DFT results

| Formula | experiment | Theory | Largest site-resolved magnetic moment [μ_B] | Magnetization [T] | Magnitude of the spin polarisation of the Fermi-level density of states [%] | Energy by which FM order is favored over the best competing order [meV per magnetic atom] |
|---|---|---|---|---|---|---|
| D8₈ Mn5Si3 | ordered moment = 2.3 μB (for Mn, the largest of the sites' moments) | r²SCAN | 3.25 | 1.62 | 8 | 88.5 |
| FeSi-type MnSi | ordered moment = 0.4 μB (B20, for Mn, approximate, helical ordered state), saturation magnetisation = 0.205 T (B20, bulk) | r²SCAN | 2.19 | 1.00 | 67 | 58.8 |